SrP2 (I4/mmm, tetragonal); PET-OMAD-S (machine-learned potential) (remark: without LO-TO splitting); maximum zone-center phonon frequency (no LO-TO splitting): 586 1/cm
Cd2CuO2Cl2 (I4/mmm); rev-vdW-DF2; volume: 15.3 Å^3/atom
Ca3BiCl3 (Pm-3m, cubic); PET-OMat-S+D3(BJ) (machine-learned potential); vL (polycrystal): 4.076 km s⁻¹; vt (polycrystal): 2.341 km s⁻¹; Debye temperature from elastic constants: 248.0 K
ScNbN2Br2, two-dimensional structure; DFT (PBEsol) (remark: doubtful); E_vac − E_CBM: 6.11 eV
Zn2NCl (P3m1, trigonal), +1% biaxial strain parallel to (0001); DFT-LDA; volume: 15.9 Å^3/atom
Na2TaNbO6 (R3, rhombohedral); DFT (PBE) (remark: without LO-TO splitting); maximum zone-center phonon frequency (no LO-TO splitting): 904 1/cm
InScO3 (P63/mmc, hexagonal), keeping the InGaO3 lattice; DFT (PBEsol); low-frequency dielectric constant: 14.7
Mg2Ag3In3 (P-6m2, hexagonal), +1.2% biaxial strain parallel to (0001); DFT-LDA; density of electronic states g(E) within roughly 0.2 eV on either side of the Fermi level: 0.276 states/eV per atom; E(ε) − E(0): 1.838 meV/atom; average of the two in-plane principal stresses (tension taken as positive): 1.299 GPa
α-HFeO2, uniaxial [100] strain of +1%; DFT (PBE); lattice parameter a: 10.12 Å; unit-cell parameter b: 3.013 Å; c: 4.647 Å; D_calc: 4.164 g/cc; ⟨dNN⟩: 1.436 Å; minimum first-shell distance around Fe: 1.885 Å; vs experimental value: HFeO2 (Pnma): a = 9.951, b = 3.018, c = 4.598 Å (273 K, diffraction, on the paper's own axes); unstrained HFeO2 (goethite, Pnma): density = 4.268 g/cm³
InGaAs2 (R-3m, rhombohedral); RPBE; computed band gap: 0.00 eV; vs experimental value: Ga0.5In0.5As (alloy, F-43m): band gap = 0.81 eV
Pt2CdZn (P4/mmm, tetragonal); DFT (PBEsol); density of electronic states g(E) within roughly 0.2 eV on either side of the Fermi level: 0.226 states/eV per atom; average vF: 10.60 10⁵ m/s
MnGa4 (Im-3m, cubic), uniaxial [110] strain of -3%; DFT (PBE); density of electronic states g(E) within roughly 0.4 eV on either side of the Fermi level: 0.357 states/eV per atom; largest on-site spin moment: 1.152 μB; E(ε) − E(0): 7.668 meV/atom; uniaxial stress (+ tensile, − compressive): -4.712 GPa; vs experimental value: unstrained MnGa4 (cubic PtHg4 type, Im-3m): ordered moment = 0.8 μB (for Mn, 1.5 K, neutron powder diffraction)
V3MoO6 (R3, rhombohedral); DFT (PBEsol); density of electronic states g(E) within roughly 0.2 eV on either side of the Fermi level: 0.333 states/eV per atom; spin polarisation in the vicinity of the Fermi level: 42.42 %; largest on-site spin moment: 1.224 μB
Ga5P2As3 (R3m, rhombohedral), uniaxial [11-20] strain of +0.75%; DFT (PBEsol); volume: 21.7 Å^3/atom
Ba2SnTiO6 (Fm-3m, cubic), P = 3 GPa; DFT (PBEsol); computed direct band gap: 3.122 eV
RuRh (P2/m, monoclinic), +2.25% biaxial strain parallel to (010); rev-vdW-DF2; computed band gap: 0.00 eV